Calculated properties

[r²SCAN+rVV10] Al2BeO4 (#62): volume = 8.1 Å³/atom [experiment: volume 8.14 Å³/atom (diffraction)]
[rev-vdW-DF2] Y2C3I (#12): volume = 19.0 Å³/atom
[DFT (PBEsol)] C40 VSi2 (P6422): volume = 12.4 Å³/atom [experiment: volume 12.82 Å³/atom (diffraction)]
[r2SCAN meta-GGA] In4B9N13 (#8): volume = 11.7 Å³/atom
[r²SCAN+rVV10] Th3Ca3F16 (#150): volume = 13.4 Å³/atom
[r²SCAN+rVV10] In2Tl2SiSe6 (#140): volume = 28.7 Å³/atom
[r2SCAN meta-GGA] Be2PbBPO7 (#7): volume = 10.1 Å³/atom
[r2SCAN meta-GGA] Ga3Rh4Ni (#47): volume = 13.2 Å³/atom
[r2SCAN meta-GGA] Ru6WTi7 (#148): volume = 14.6 Å³/atom
[r2SCAN meta-GGA] Bi2Y2Sr9Se9 (#12): volume = 31.1 Å³/atom
[r²SCAN+U+rVV10] Cu4URuV6O24 (P21/c): volume = 10.8 Å³/atom
[r2SCAN meta-GGA] ScYOSe2 (#62): volume = 20.2 Å³/atom
[r2SCAN meta-GGA] Ta2MgO6 (#150): volume = 11.5 Å³/atom [experiment: Ta2MgO6 (P42/mnm): volume 11.38 Å³/atom (diffraction)]
[r2SCAN meta-GGA] L10 Ni2FeGa (I4/mmm): volume = 11.7 Å³/atom
[r2SCAN meta-GGA] Be2C (Fm-3m): volume = 6.7 Å³/atom [experiment: volume 6.77 Å³/atom (diffraction)]
[r²SCAN+U] V2CuO6 (#15): volume = 13.7 Å³/atom
[r2SCAN meta-GGA] Ca4La6IrPd39Al10 (Pmm2): volume = 16.7 Å³/atom
[r2SCAN meta-GGA] Mo2NbO6 (#136): volume = 11.5 Å³/atom
[HSE06 hybrid DFT] TiMg6O8 (#225): volume = 10.0 Å³/atom
[r²SCAN+U+rVV10] Cu2Si2O5 (#13): volume = 13.8 Å³/atom
[r2SCAN meta-GGA] ReW (#67): volume = 15.3 Å³/atom
[r²SCAN+rVV10] Hf7N8 (#166), no spin: volume = 11.8 Å³/atom
[r2SCAN meta-GGA] In3P6N13 (#160): volume = 12.8 Å³/atom
[HSE06 hybrid DFT] TiHgAg2O4 (#13): volume = 14.8 Å³/atom